First-principles data

Q: What does r2SCAN, of the electrons alone, at long wavelengths give for spinel Y2ZnSe4?
A: The birefringence δ is 0.000 and the refractive index (RI) is 2.608.

Task: estimate the r2SCAN meta-GGA result for Li2RuO3 (C2/m).
Answer: plasmonic figure of merit −ε′/ε″ at 633 nm 0.00, R at 633 nm 10 %, visible light transmission (VLT) at 10 nm film thickness 94 %, ΔR between polarizations at 633 nm 15 points, ⟨ε_2^inter⟩ (λ = 800–2500 nm) 9.3 and ⟨σ_abs⟩/V over the 700–1350 nm band for a small sphere in H₂O 12.5 μm² per μm³

Q: What does r2SCAN meta-GGA give for NiZrS2 (P3m1)?
A: The V/N is 17.0 Å³/atom.

Q: What does r2SCAN meta-GGA give for Hf3N2S (R3m)?
A: The net magnetization is 0.00 μB per atom.

Task: estimate the r2SCAN+rVV10, for the best-conducting or the mean polarisation result for RbCd2Bi2 (I4/mmm).
Answer: lowest plasmon resonance energy (max-conductivity or avg. polarization) 1.30 eV

Q: What does r2SCAN meta-GGA give for Fe2PdGe (P4/mmm)?
A: The enthalpy of formation is -0.10 eV atom⁻¹.

Task: estimate the GGA-PBEsol result for Nb8Pd (Fmmm).
Answer: minimum directional plasma frequency 4.07 eV, largest plasma energy ħω_p along any direction 7.74 eV, rms Fermi velocity 4.78 10⁵ m/s, ρλ product 6.6 10⁻¹⁶ Ω m², ρ × λ (best axis) 4.3 10⁻¹⁶ Ω m² and resistivity–mean free path product along the least favorable axis 14.0 10⁻¹⁶ Ω m²

Task: estimate the r2SCAN meta-GGA result for L12 TiIr3 (Pm-3m).
Answer: V/N 14.3 Å³/atom
Experimentally, it has a volume of 14.36 Å³/atom (diffraction).

Q: What does r2SCAN+rVV10 give for CsHgScI6 (I-4)?
A: The electron DOS mass is 0.78 mₑ, the effective electron mass m_n* in the direction of lowest mass is 0.41 mₑ, the largest principal value of the conduction-band effective mass tensor is 0.81 mₑ, the energy of the next band above the CBM at the same k-point, relative to the CBM is 1.62 eV, the DOS effective mass m_d* for holes is 6.15 mₑ and the hole effective mass in the lightest direction is 1.58 mₑ.

Task: estimate the r2SCAN+rVV10 result for Lu2CI2 (P-3m1).
Answer: enthalpy of formation -1.17 eV atom⁻¹

Task: estimate the r2SCAN meta-GGA result for KICl2 (R-3m).
Answer: theoretical density 3.02 g cm⁻³, energy above the convex hull of competing phases 60 meV/atom and cohesive energy (E_coh) 2.38 eV atom⁻¹

Task: estimate the r2SCAN+rVV10 result for HfZr2Cl6 (Cm).
Answer: electron DOS mass 2.57 mₑ, effective electron mass m_n* in the direction of lowest mass 0.77 mₑ, largest principal value of the conduction-band effective mass tensor 0.86 mₑ, energy of the next band above the CBM at the same k-point, relative to the CBM 0.41 eV, DOS effective mass m_d* for holes 3.02 mₑ and hole effective mass in the lightest direction 0.45 mₑ